tetragonal LiBO2 (P41212, tetragonal) was studied in HSE06, where its theoretical min. direct gap equals 9.64 eV. In experiments on LiBO2 (P21/c), the optical gap is 7.56 eV (vacuum-UV transmission cutoff).

Within HSE06, LiBeP (P4/nmm) is found to have a theoretical min. direct gap of 2.24 eV.

orthorhombic NaLiTe (Pnma, orthorhombic) was studied in HSEsol, where its theoretical min. direct gap equals 3.22 eV, its density equals 3.67 g/cm^3 and its formation energy with respect to competing phases equals -23 meV atom⁻¹.

Within HSE06, tetragonal Be11C4N2 (P-4m2, tetragonal) is found to have a theoretical min. direct gap of 2.36 eV.

β-SbBr3 was studied in HSE06, where its theoretical min. direct gap equals 3.97 eV.

tetragonal Li4SiS4 (P42/nmc, tetragonal) was studied in HSE06, where its theoretical min. direct gap equals 4.92 eV.

Within r2SCAN+rVV10, rhombohedral Li4AgBiS4 (R-3m, rhombohedral) is found to have a theoretical min. direct gap of 1.18 eV.

Within HSE06, Tl3OBr (P63/mmc) is found to have a theoretical min. direct gap of 1.84 eV.

Within HSE06, rhombohedral MnCl3 (R-3, rhombohedral) is found to have a theoretical min. direct gap of 1.20 eV and a density of 2.97 g/cm^3.

rhombohedral MnTiO3 (R3c, rhombohedral) was studied in PBEsol, where its theoretical min. direct gap equals 0.86 eV.

Within r2SCAN+U, KFe2(PO4)2 (P21/c) is found to have a theoretical min. direct gap of 1.34 eV.

tetragonal BaTe3 (P-421m, tetragonal) was studied in HSE06, where its theoretical min. direct gap equals 1.59 eV.

monoclinic NaMnPd2O6 (C2/m, monoclinic) was studied in HSE06, where its theoretical min. direct gap equals 2.57 eV and its density equals 4.81 g/cm^3.

Within HSE06, CoFeF6 (R-3) is found to have a theoretical min. direct gap of 4.12 eV and a density of 3.55 g/cm^3.

Within HSE06, Tl4PbTe3 (R-3m) is found to have a theoretical min. direct gap of 0.87 eV. In experiments on Tl4PbTe3 (tetragonal, I4/mcm), the band gap is 0.19 eV (single crystal, ellipsometry / UV-vis diffuse reflectance).

Within HSE06, orthorhombic BaCu2SiSe4 (I222, orthorhombic) is found to have a theoretical min. direct gap of 1.50 eV. In experiments on BaCu2SiSe4 (P3221), the band gap is 2.62 eV (powder).

triclinic NiF3 (P-1, triclinic) was studied in r2SCAN+U, where its theoretical min. direct gap equals 0.47 eV.

Within r2SCAN+U, orthorhombic CrCl2 (Pnnm, orthorhombic) is found to have a theoretical min. direct gap of 2.02 eV.

Within HSE06, tetragonal Zn2GaB3S8 (P-4, tetragonal) is found to have a theoretical min. direct gap of 3.83 eV.

Within HSE06, rhombohedral LuScO3 (R3c, rhombohedral) is found to have a theoretical min. direct gap of 6.31 eV.

Al4AsP3 (Pm) was studied in HSEsol, where its theoretical min. direct gap equals 2.39 eV, its density equals 2.75 g/cm^3 and its formation energy with respect to competing phases equals 9 meV atom⁻¹.

PbO (Cmcm) was studied in r2SCAN, where its theoretical min. direct gap equals 2.32 eV. Measurements on PbO (P4/nmm) find a smallest direct gap of 2.84 eV (300 K, optical absorption).

Within r2SCAN, CaZr(BO3)2 (R-3c) is found to have a theoretical min. direct gap of 5.08 eV.

orthorhombic Li2CrMoO4 (Imma, orthorhombic) was studied in r2SCAN+U, where its theoretical min. direct gap equals 2.79 eV.

Within HSE06, orthorhombic RbMn3O6 (Cmcm, orthorhombic) is found to have a theoretical min. direct gap of 2.16 eV.

Within r2SCAN+U, SrLaFe2O6 (Cm) is found to have a theoretical min. direct gap of 0.18 eV.

tetragonal ordered CsI0.25Cl0.75 (P4/mmm, tetragonal) was studied in HSE06, where its theoretical min. direct gap equals 4.91 eV.

Within HSE06, GaAl3N4 (P63mc) is found to have a theoretical min. direct gap of 4.94 eV. As measured, Al0.75Ga0.25N (alloy, wurtzite, P63mc) has a band gap of 5.25 eV (film, 300 K, deep-UV photoluminescence).

Within HSE06, rhombohedral Ba2InTaO6 (R-3m, rhombohedral) is found to have a theoretical min. direct gap of 4.14 eV.

hexagonal Cs2ThO3 (P63/mcm, hexagonal) was studied in HSE06, where its theoretical min. direct gap equals 4.01 eV and its theoretical energy gap including spin-orbit interaction equals 3.54 eV.

Within HSE06, triclinic ordered Hg0.75Zn0.25Br (P-1, triclinic) is found to have a theoretical min. direct gap of 2.53 eV.

Within HSE06, cubic LiHfPtIn (F-43m, cubic) is found to have a theoretical min. direct gap of 2.28 eV.